Simulation summary

According to r2SCAN+rVV10, Ag₂HgGeSe₄ [#82] has a density of 6.39 g/cm3, a signed distance to the hull of all other phases (positive above) of 16 meV/atom and an E_coh of 2.97 eV/atom.
According to r²SCAN, NaFe₄Pt₂ [#136] has a total magnetic moment per atom of 1.83 Bohr magnetons per atom.
According to r²SCAN, the (101̄0) facet of CaHf₂ZrN₄ [#194] has a surface energy per unit area of 1.80 J/m^2.
According to optB86b-vdW, germanium(II) sulfide [#160] has a formation energy per atom of -0.30 eV/atom. In the lab, GeS (Pnma) shows a formation enthalpy of -69 kJ/mol, or -0.358 eV/atom (298 K).
According to r2SCAN+rVV10, Nb₂IF₄ [#229] has a density of 4.27 g/cm3, a signed distance to the hull of all other phases (positive above) of 63 meV/atom and an E_coh of 5.15 eV/atom.
According to r²SCAN, ThGa4 [P6/mmm] has a calculated band gap Eg of 0.00 eV.
At the r²SCAN level, the (210) facet of Heusler Co₂MnGe shows a surface energy per unit area of 2.20 J/m^2.
At the RPBE level, the (0001) surface of Hf6Cd4Tl2N3 [P3m1] shows a DFT (RPBE) adsorption energy for O* of 1.06 eV.
According to r2SCAN+U+rVV10, copper metagermanate [#137] has a total magnetic moment per atom of 0.00 Bohr magnetons per atom.
At the the study of a defect (r2SCAN+rVV10, against HSE06's band edges) level, a H interstitial in AuPO₃ [#15] shows a ΔHf of the defect at EF = E_VBM + Eg/2 in its most favorable growth limit of 1.59 eV.
At the r²SCAN level, the (001) facet of Y₂ThNi₂ [#12] shows a surface energy per unit area of 0.81 J/m^2.
According to r²SCAN, Sc₆Nb₁₂C₁₇ [#162] has a bulk elastic modulus of 238 GPa.
According to r²SCAN, TlLaSe2 [R-3m] has a total magnetic moment per atom of 0.00 Bohr magnetons per atom.
According to r²SCAN, the (111) facet of double perovskite La₂NiPtO₆ has a surface energy per unit area of 1.46 J/m^2.
At the r2SCAN+rVV10 level, Ra₂Ga₂Se₅ [#61] shows a formation energy per atom of -1.48 eV/atom.
At the DD-r2SCANH with spin-orbit coupling level, zinc-blende AlAs [F-43m] shows a calculated band gap Eg of 2.26 eV. In experiments on AlAs (F-43m), the band gap is 2.15 eV (zinc blende, 300 K, indirect).
According to r²SCAN, Mn₅FeCr₆N₁₂ [#65] has an atomic volume of 9.0 Å3/atom.
According to Slack's formula on r2SCAN's elastic constants, Ca₁₆Hf₁₅TeO₄₈ [#1] has a Slack-model lattice thermal conductivity κL at 300 K of 4.2 W/m-K.
At the r²SCAN level, the (132) facet of Mg₄MnTaN₆ [#12] shows a surface energy per unit area of 0.81 J/m^2.
At the r²SCAN level, the (100) facet of UZr₃C₄ [#214] (remark: on (100), N next to Zr, H to C and Zr) shows a r²SCAN barrier height ΔE‡ for dissociating adsorbed NH₃ of 0.68 eV and a TS energy for NH₃ bond scission calculated with the r2SCAN meta-GGA of -0.15 eV.
According to DFT-LDA, Zr₃Ni₃InSb₂ [#44] has a shear modulus of elasticity of 79 GPa and a Young's modulus (Y) of 200 GPa.
At the r2SCAN+rVV10 level, Cs₂Ba₁₄Ti₂O₁₇ [#129] shows an atomic volume of 26.0 Å3/atom.
According to revTPSS, NiBi₃ [#62] has a formation energy per atom of -0.08 eV/atom. When it is measured, the formation enthalpy is -8.001 kJ/mol, or -0.02073 eV/atom (298.15 K, solution calorimetry in liquid Bi).
At the r2SCAN+U level, LiBi₇Ni₃SeO₂₄ [#3] shows a formation energy per atom of -1.03 eV/atom.
At the r2SCAN+rVV10 level, CsTaWO5F2 [Cm] shows a total magnetic moment per atom of 0.00 Bohr magnetons per atom.
According to r2SCAN+U, K4Ti3Cl10 [P21/c] has a density of 2.33 g/cm3 and a signed distance to the hull of all other phases (positive above) of 12 meV/atom.
According to HSE, SrPbW₂O₈ [#82] has a calculated band gap Eg of 4.70 eV.
At the r2SCAN+rVV10 level, Ba₄Se₃ [#166] shows an atomic volume of 41.5 Å3/atom.
According to r²SCAN, the (010) facet of CsV₄O₈ [#8] has a surface energy per unit area of 0.68 J/m^2.
According to r²SCAN, MgNbIrZn [#216] has an atomic volume of 15.6 Å3/atom.
According to r²SCAN, Ba₂Nb₂O₅N [#123] has a total magnetic moment per atom of 0.00 Bohr magnetons per atom.
According to an optimally tuned hybrid with spin-orbit coupling, (H₃O)₈NiSn₃Cl₂₄·32H₂O [#2] has a calculated band gap Eg of 3.42 eV.